Simulation summary

Crystal  Space group  System  Method  Remark  Result  experimental value
LiBr  No. 194  (10-10) biaxial strain, ε∥ = -3%, ε⊥ = 0  PBE+SOC  -  energy relative to the unstrained cell 7.949 meV/atom; mean in-plane stress, positive in tension -2.192 GPa  -
W5Mo  No. 65  -2% uniaxial deformation along [100]  EAM (force field)  -  volume 16 Å³ per atom  -
LaFeAl2O6  No. 123  -  DFT-r2SCAN  not the ground state  density 5.663 g/cm³; mean distance to the nearest neighbour 1.981 Å; lattice constant a 3.706 Å; lattice constant c 7.361 Å; mean distance from the Fe site to its 12 nearest neighbours 2.578 Å  -
NbVN2  No. 156  -  vdW-DF-cx  -  mean Fermi velocity 2.666 10⁵ m/s  -
YLi2B2C  No. 139  -  LAK  doubtful: it includes the strain energy of another functional's geometry  formation energy -0.2 eV per atom  -
rock salt PbS  -  -  rev-vdW-DF2  -  electron effective mass 0.15 electron masses  electron mass = 0.16 m_e (halite, density-of-states)
Mn2PBr  No. 156  -  TPSS  -  magnetic moment 0.0 μB per atom  -
rock salt ZrC  -  -  SevenNet-0 (machine-learned potential)  -  volume 13 Å³ per atom  volume = 12.98 Å³/atom (298 K, diffraction)
CdSnO3  C2/m  +2% biaxial strain in the (010) plane  DFT-PBEsol  -  volume 14 Å³ per atom  -
NaInS2  No. 166  fixed NaBiS2 cell  DFT-PBE  doubtful; without LO-TO splitting  highest zone-center phonon 237 cm⁻¹  NaInS2 (rhombohedral layered, R-3m): highest zone-centre phonon = 293 cm⁻¹ (film, 300 K, Raman)
Pb2Pd3As  R-3m  -  PET-MAD-S 1.6 (machine-learned potential)  -  shear modulus (Hill average) 14.64 GPa; Young's modulus (Hill average) 41.91 GPa; elastic constant C11 128.0 GPa; elastic constant C12 83.28 GPa; elastic constant C13 82.35 GPa; elastic constant C33 181.2 GPa  -
half-Heusler NbCoSb  No. 216  -  DFT (LDA)  doubtful: the average over energy may be far from the value at the Fermi level itself, and can even change the other way  density of states within about 0.2 eV of the Fermi level 1.491 states/eV per atom  -
orthorhombic ZnGeN2  No. 33  biaxially strained by +1% in the (001) plane  PBE+D3  -  volume 12 Å³ per atom  unstrained ZnGeN2 (Pna21): volume = 11.40 Å³/atom (diffraction)
InTe  No. 12  -  MACE-MPA-0+D3(BJ) (machine-learned potential)  -  volume 31 Å³ per atom  InTe (Fm-3m): volume = 29.22 Å³/atom (diffraction)
SnCdSeTe  P4/mmm  -  PET-OMAD-S (machine-learned potential)  -  elastic constant C44 17.42 GPa; Poisson's ratio (Hill average) 0.301; longitudinal speed of sound in a polycrystal 3.555 km/s; transverse speed of sound in a polycrystal 1.897 km/s; elastic Debye temperature 211.5 K  -
ordered K0.5Li0.5NbO3  No. 146  -  WC  -  formation energy -2.7 eV per atom  -
ScTaS2  No. 164  -  DFT-PBE  without LO-TO splitting  highest zone-center phonon 335 cm⁻¹  -
Sn4AsF4Cl  No. 8  at a pressure of 4.5 GPa  rev-vdW-DF2  -  lattice constant a 8.914 Å; lattice constant b 7.319 Å; lattice constant c 5.645 Å; density 5.965 g/cm³; mean distance to the nearest neighbour 2.328 Å; shortest distance from As to its first shell of neighbours 2.716 Å  -
ordered W0.75Mo0.25O3  No. 107  -  DFT (LDA)  doubtful  electron effective mass 0.22 electron masses  -
delta′-NbN  No. 194  -  PET-OMat-S (machine-learned potential)  without LO-TO splitting  highest zone-center phonon 512 cm⁻¹  -
P  -  two-dimensional (2D) nanosheet, -1.6% equibiaxial in-plane strain  DFT-PBE  without LO-TO splitting  highest zone-center phonon 473 cm⁻¹  -
ordered CuCl0.75Br0.25  No. 156  +1.2% uniaxial deformation along [1-100]  GFN1-xTB (tight binding)  -  computed band gap 1.8 eV  -
ordered AlP0.875As0.125  No. 146  -  GFN1-xTB (tight binding)  -  shear modulus (Hill average) 35.95 GPa; Young's modulus (Hill average) 91.21 GPa; elastic constant C11 112.3 GPa; elastic constant C12 38.91 GPa; elastic constant C13 43.78 GPa; elastic constant C33 113.8 GPa  -
CdZnSnO4  Imma  -  DFT-PBEsol  -  lattice constant a 6.171 Å; lattice constant b 6.414 Å; lattice constant c 9.070 Å; density 6.670 g/cm³; mean distance to the nearest neighbour 2.055 Å; shortest distance from Zn to its first shell of neighbours 1.974 Å  -